ZnAs2O4 in P21/c by r2SCAN+rVV10 and r2SCAN -> frequency of the most intense Raman mode 462 cm-1, strongest Raman peak area as % of total spectral area 39, scattering efficiency of the most intense Raman band 470 ×10⁻⁹ per cm per sr, Raman scattering efficiency dS/dΩ summed over all modes 1200 ×10⁻⁹ per cm per sr, average electronic contribution to the dielectric constant 3.83
SrSn(PO4)2 in C2/c by r²SCAN -> frequency of the most intense Raman mode 365 cm-1, strongest Raman peak area as % of total spectral area 41, scattering efficiency of the most intense Raman band 95 ×10⁻⁹ per cm per sr, Raman scattering efficiency dS/dΩ summed over all modes 230 ×10⁻⁹ per cm per sr, average electronic contribution to the dielectric constant 2.76
tetragonal Ba<sub>3</sub>Lu<sub>2</sub>O<sub>6</sub> in I4/mmm, No. 139 by r²SCAN -> frequency of the most intense Raman mode 54 cm-1, strongest Raman peak area as % of total spectral area 31, scattering efficiency of the most intense Raman band 100 ×10⁻⁹ per cm per sr, Raman scattering efficiency dS/dΩ summed over all modes 330 ×10⁻⁹ per cm per sr, average electronic contribution to the dielectric constant 3.92
defect chalcopyrite HgGa<sub>2</sub>Te<sub>4</sub> in I-4, No. 82 by r2SCAN+rVV10 and r2SCAN -> frequency of the most intense Raman mode 104 cm-1, strongest Raman peak area as % of total spectral area 62, scattering efficiency of the most intense Raman band 15000 ×10⁻⁹ per cm per sr, Raman scattering efficiency dS/dΩ summed over all modes 23000 ×10⁻⁹ per cm per sr, average electronic contribution to the dielectric constant 10.01
O1-NiO<sub>2</sub> in P-3m1, No. 164 by r2SCAN+U+rVV10 and r2SCAN+U and r2SCAN -> frequency of the most intense Raman mode 546 cm-1, strongest Raman peak area as % of total spectral area 51, scattering efficiency of the most intense Raman band 4500 ×10⁻⁹ per cm per sr, Raman scattering efficiency dS/dΩ summed over all modes 8900 ×10⁻⁹ per cm per sr, average electronic contribution to the dielectric constant 9.81
orthorhombic BeGeN<sub>2</sub> in Pna2<sub>1</sub>, No. 33 by r²SCAN -> frequency of the most intense Raman mode 666 cm-1, strongest Raman peak area as % of total spectral area 62, scattering efficiency of the most intense Raman band 450 ×10⁻⁹ per cm per sr, Raman scattering efficiency dS/dΩ summed over all modes 730 ×10⁻⁹ per cm per sr, average electronic contribution to the dielectric constant 4.92
CuAu-ordered GaAlAs<sub>2</sub> by r²SCAN -> frequency of the most intense Raman mode 248 cm-1, strongest Raman peak area as % of total spectral area 44, scattering efficiency of the most intense Raman band 1000 ×10⁻⁹ per cm per sr, Raman scattering efficiency dS/dΩ summed over all modes 2300 ×10⁻⁹ per cm per sr, average electronic contribution to the dielectric constant 9.73
rhombohedral Bi<sub>2</sub>MgSnO<sub>6</sub> in R3, No. 146 by r²SCAN -> frequency of the most intense Raman mode 77 cm-1, strongest Raman peak area as % of total spectral area 23, scattering efficiency of the most intense Raman band 580 ×10⁻⁹ per cm per sr, Raman scattering efficiency dS/dΩ summed over all modes 2500 ×10⁻⁹ per cm per sr, average electronic contribution to the dielectric constant 5.12
K2HgO2 in I4/mmm by r²SCAN -> frequency of the most intense Raman mode 621 cm-1, strongest Raman peak area as % of total spectral area 62, scattering efficiency of the most intense Raman band 230 ×10⁻⁹ per cm per sr, Raman scattering efficiency dS/dΩ summed over all modes 370 ×10⁻⁹ per cm per sr, average electronic contribution to the dielectric constant 2.98
tetragonal Ca<sub>4</sub>SbAsO in I4mm, No. 107 by r²SCAN -> frequency of the most intense Raman mode 142 cm-1, strongest Raman peak area as % of total spectral area 25, scattering efficiency of the most intense Raman band 140 ×10⁻⁹ per cm per sr, Raman scattering efficiency dS/dΩ summed over all modes 560 ×10⁻⁹ per cm per sr, average electronic contribution to the dielectric constant 7.23
monoclinic AuSiAs in C2, No. 5 by r²SCAN -> frequency of the most intense Raman mode 193 cm-1, strongest Raman peak area as % of total spectral area 18, scattering efficiency of the most intense Raman band 8700 ×10⁻⁹ per cm per sr, Raman scattering efficiency dS/dΩ summed over all modes 47000 ×10⁻⁹ per cm per sr, average electronic contribution to the dielectric constant 19.13
La4O4Se2S in Amm2 by r²SCAN -> frequency of the most intense Raman mode 212 cm-1, strongest Raman peak area as % of total spectral area 69, scattering efficiency of the most intense Raman band 59000 ×10⁻⁹ per cm per sr, Raman scattering efficiency dS/dΩ summed over all modes 86000 ×10⁻⁹ per cm per sr, average electronic contribution to the dielectric constant 6.50
G-La2Si2O7 in P21/c by r²SCAN -> frequency of the most intense Raman mode 315 cm-1, strongest Raman peak area as % of total spectral area 8, scattering efficiency of the most intense Raman band 20 ×10⁻⁹ per cm per sr, Raman scattering efficiency dS/dΩ summed over all modes 270 ×10⁻⁹ per cm per sr, average electronic contribution to the dielectric constant 3.22
monoclinic BaSrHfZrO<sub>6</sub> in P2<sub>1</sub>, No. 4 by r²SCAN -> frequency of the most intense Raman mode 58 cm-1, strongest Raman peak area as % of total spectral area 28, scattering efficiency of the most intense Raman band 53 ×10⁻⁹ per cm per sr, Raman scattering efficiency dS/dΩ summed over all modes 190 ×10⁻⁹ per cm per sr, average electronic contribution to the dielectric constant 4.29
triclinic Ga<sub>7</sub>AlO<sub>12</sub> in P-1, No. 2 by r²SCAN -> frequency of the most intense Raman mode 773 cm-1, strongest Raman peak area as % of total spectral area 19, scattering efficiency of the most intense Raman band 26 ×10⁻⁹ per cm per sr, Raman scattering efficiency dS/dΩ summed over all modes 140 ×10⁻⁹ per cm per sr, average electronic contribution to the dielectric constant 3.66
triclinic MgGaAlTe<sub>3</sub>Se in P1, No. 1 by r2SCAN+rVV10 and r2SCAN -> frequency of the most intense Raman mode 102 cm-1, strongest Raman peak area as % of total spectral area 31, scattering efficiency of the most intense Raman band 2600 ×10⁻⁹ per cm per sr, Raman scattering efficiency dS/dΩ summed over all modes 8500 ×10⁻⁹ per cm per sr, average electronic contribution to the dielectric constant 6.72
monoclinic As<sub>2</sub>SeS<sub>2</sub> in P2<sub>1</sub>/c, No. 14 by r2SCAN+rVV10 and r2SCAN -> frequency of the most intense Raman mode 74 cm-1, strongest Raman peak area as % of total spectral area 17, scattering efficiency of the most intense Raman band 6200 ×10⁻⁹ per cm per sr, Raman scattering efficiency dS/dΩ summed over all modes 36000 ×10⁻⁹ per cm per sr, average electronic contribution to the dielectric constant 8.29
AlVO4 in C2/m by r²SCAN -> frequency of the most intense Raman mode 981 cm-1, strongest Raman peak area as % of total spectral area 23, scattering efficiency of the most intense Raman band 1200 ×10⁻⁹ per cm per sr, Raman scattering efficiency dS/dΩ summed over all modes 5400 ×10⁻⁹ per cm per sr, average electronic contribution to the dielectric constant 4.71
orthorhombic InGaP<sub>2</sub>S<sub>8</sub> in P222, No. 16 by r2SCAN+rVV10 and r2SCAN -> frequency of the most intense Raman mode 147 cm-1, strongest Raman peak area as % of total spectral area 24, scattering efficiency of the most intense Raman band 510 ×10⁻⁹ per cm per sr, Raman scattering efficiency dS/dΩ summed over all modes 2100 ×10⁻⁹ per cm per sr, average electronic contribution to the dielectric constant 4.05
orthorhombic K<sub>3</sub>LiP<sub>2</sub>O<sub>7</sub> in C222<sub>1</sub>, No. 20 by r²SCAN -> frequency of the most intense Raman mode 1011 cm-1, strongest Raman peak area as % of total spectral area 38, scattering efficiency of the most intense Raman band 34 ×10⁻⁹ per cm per sr, Raman scattering efficiency dS/dΩ summed over all modes 91 ×10⁻⁹ per cm per sr, average electronic contribution to the dielectric constant 2.33
CaHfSi2O7 in C2 by r²SCAN -> frequency of the most intense Raman mode 439 cm-1, strongest Raman peak area as % of total spectral area 11, scattering efficiency of the most intense Raman band 12 ×10⁻⁹ per cm per sr, Raman scattering efficiency dS/dΩ summed over all modes 100 ×10⁻⁹ per cm per sr, average electronic contribution to the dielectric constant 3.11
orthorhombic Pb<sub>5</sub>ZrTi<sub>4</sub>O<sub>15</sub> in Cmm2, No. 35 by r²SCAN -> frequency of the most intense Raman mode 164 cm-1, strongest Raman peak area as % of total spectral area 15, scattering efficiency of the most intense Raman band 560 ×10⁻⁹ per cm per sr, Raman scattering efficiency dS/dΩ summed over all modes 3900 ×10⁻⁹ per cm per sr, average electronic contribution to the dielectric constant 5.92
anhydrite (CaSO<sub>4</sub>) in Cmcm, No. 63 by r²SCAN -> frequency of the most intense Raman mode 1010 cm-1, strongest Raman peak area as % of total spectral area 50, scattering efficiency of the most intense Raman band 82 ×10⁻⁹ per cm per sr, Raman scattering efficiency dS/dΩ summed over all modes 160 ×10⁻⁹ per cm per sr, average electronic contribution to the dielectric constant 2.59 [measured: electronic permittivity 2.5 (anhydrite, polycrystal, optical frequencies)]
monoclinic Na<sub>3</sub>ErV<sub>2</sub>O<sub>8</sub> in P2<sub>1</sub>/c, No. 14 by r²SCAN -> frequency of the most intense Raman mode 856 cm-1, strongest Raman peak area as % of total spectral area 23, scattering efficiency of the most intense Raman band 120 ×10⁻⁹ per cm per sr, Raman scattering efficiency dS/dΩ summed over all modes 510 ×10⁻⁹ per cm per sr, average electronic contribution to the dielectric constant 3.24
alpha-BaZr(PO<sub>4</sub>)<sub>2</sub> by r²SCAN -> frequency of the most intense Raman mode 334 cm-1, strongest Raman peak area as % of total spectral area 20, scattering efficiency of the most intense Raman band 55 ×10⁻⁹ per cm per sr, Raman scattering efficiency dS/dΩ summed over all modes 270 ×10⁻⁹ per cm per sr, average electronic contribution to the dielectric constant 2.89
calcium ferrite-type CaAl<sub>2</sub>O<sub>4</sub> in Pnma, No. 62 by r²SCAN -> frequency of the most intense Raman mode 541 cm-1, strongest Raman peak area as % of total spectral area 18, scattering efficiency of the most intense Raman band 5.3 ×10⁻⁹ per cm per sr, Raman scattering efficiency dS/dΩ summed over all modes 29 ×10⁻⁹ per cm per sr, average electronic contribution to the dielectric constant 3.34
rhombohedral Pb<sub>2</sub>ZrTiO<sub>6</sub> in R3m, No. 160 by r²SCAN -> frequency of the most intense Raman mode 253 cm-1, strongest Raman peak area as % of total spectral area 23, scattering efficiency of the most intense Raman band 550 ×10⁻⁹ per cm per sr, Raman scattering efficiency dS/dΩ summed over all modes 2400 ×10⁻⁹ per cm per sr, average electronic contribution to the dielectric constant 6.11 [measured: PbZr0.5Ti0.5O3 (perovskite, P4mm): electronic permittivity 5.64 (film, spectroscopic ellipsometry)]
cubic Mg<sub>4</sub>P<sub>6</sub>ON<sub>12</sub> in I-43m, No. 217 by r²SCAN -> frequency of the most intense Raman mode 745 cm-1, strongest Raman peak area as % of total spectral area 49, scattering efficiency of the most intense Raman band 79 ×10⁻⁹ per cm per sr, Raman scattering efficiency dS/dΩ summed over all modes 160 ×10⁻⁹ per cm per sr, average electronic contribution to the dielectric constant 3.64
mullite-type Bi<sub>2</sub>Al<sub>4</sub>O<sub>9</sub> by r²SCAN -> frequency of the most intense Raman mode 106 cm-1, strongest Raman peak area as % of total spectral area 28, scattering efficiency of the most intense Raman band 290 ×10⁻⁹ per cm per sr, Raman scattering efficiency dS/dΩ summed over all modes 1000 ×10⁻⁹ per cm per sr, average electronic contribution to the dielectric constant 3.95
monoclinic Na<sub>2</sub>CN<sub>2</sub> in C2/m, No. 12 by r²SCAN -> frequency of the most intense Raman mode 142 cm-1, strongest Raman peak area as % of total spectral area 30, scattering efficiency of the most intense Raman band 100 ×10⁻⁹ per cm per sr, Raman scattering efficiency dS/dΩ summed over all modes 340 ×10⁻⁹ per cm per sr, average electronic contribution to the dielectric constant 2.64
tetragonal CdZnSi<sub>2</sub>As<sub>4</sub> in I-4, No. 82 by r²SCAN -> frequency of the most intense Raman mode 127 cm-1, strongest Raman peak area as % of total spectral area 26, scattering efficiency of the most intense Raman band 1300 ×10⁻⁹ per cm per sr, Raman scattering efficiency dS/dΩ summed over all modes 5100 ×10⁻⁹ per cm per sr, average electronic contribution to the dielectric constant 11.29
triclinic SrMo<sub>2</sub>O<sub>5</sub>(SeO<sub>3</sub>)<sub>2</sub> in P-1, No. 2 by r2SCAN+rVV10 and r2SCAN -> frequency of the most intense Raman mode 969 cm-1, strongest Raman peak area as % of total spectral area 19, scattering efficiency of the most intense Raman band 510 ×10⁻⁹ per cm per sr, Raman scattering efficiency dS/dΩ summed over all modes 2700 ×10⁻⁹ per cm per sr, average electronic contribution to the dielectric constant 3.84